First-principles data

Fe6In2SnSb (#187) by r2SCAN → density ρ 7.838 g/cm3, average nearest-neighbour interatomic distance 2.483 Å, cell length a 4.327 Å, lattice parameter c 10.52 Å, average of the 11 shortest interatomic distances from the Fe site 2.740 Å
Pd4InSn2Sb (#25) by N12 → ΔE_f -0.54 eV/atom
Ti3Si (#225) by MACE-MPA-0 (machine-learned potential) → aggregate compressional wave velocity V_P 7.098 km/s, v_t (polycrystal) 3.247 km/s, Debye temperature derived from elastic moduli 440.8 K
NbW5Mo2 (#131) by HISS (remark: doubtful: it includes the strain energy of another functional's geometry) → total energy with respect to the I4/mmm-ordered phase -1.833 meV atom⁻¹
Ag3BiSe4 (#25) by r2SCAN → DOS near E_F (about ±0.4 eV) 0.661 states/eV per atom, total energy with respect to the I-42m-ordered phase 41.40 meV atom⁻¹
NaCl-type GaN, under biaxial strain of +0.75% in the (110) plane by r2SCAN → calculated VBM–CBM gap 1.01 eV [observed: unstrained GaN (wurtzite, P63mc): band gap 3.42 eV (300 K)]
KTlC2O6 (#148) by PBEsol+D3(BJ) → electron band mass 1.07 m₀
Ir2Co5 (#166) by PET-OMat-S (machine-learned potential) → bulk modulus B 215 GPa
C20H16Br2 (P-1), at 1.5 GPa by rVV10 → mean atomic volume 9.4 Å³ per atom [observed: C20H16Br2 (P-1) at ambient pressure: volume 10.60 Å³/atom (133 K, diffraction)]
Sc5GaN6 (#12), under biaxial strain of +3% in the (001) plane by HSE06 → calculated VBM–CBM gap 1.36 eV
Ga3AlSbAs3 (#156) by PBEsol → wavenumber of the lowest-lying optical phonon at the Brillouin zone centre (negative if imaginary) 40.24 cm⁻¹
SrBi2TiO6 (R3), at 6 GPa by HSE06 → calculated minimum direct band gap 4.030 eV, directional harmonic mean hole mass ⟨1/m_h*⟩⁻¹ 2.322 m₀
Sr4MgSe5 (#139) by TPSS → directional harmonic mean hole mass ⟨1/m_h*⟩⁻¹ 0.492 m₀
MnAl2Ge (Cmcm), spins ferromagnetic by PBEsol → net spin moment 0.09 Bohr magnetons per atom
Ni2Ag2In5Bi (#156), under biaxial strain of -1.5% in the (0001) plane by r2SCAN → cell length a 4.468 Å, lattice parameter c 12.09 Å, density ρ 8.865 g/cm3, average nearest-neighbour interatomic distance 2.749 Å, minimum first-shell distance around In 2.591 Å, maximum distance from In to its first-shell neighbors 3.478 Å
CdZn4O5 (#71) by LDA → mean atomic volume 10.0 Å³ per atom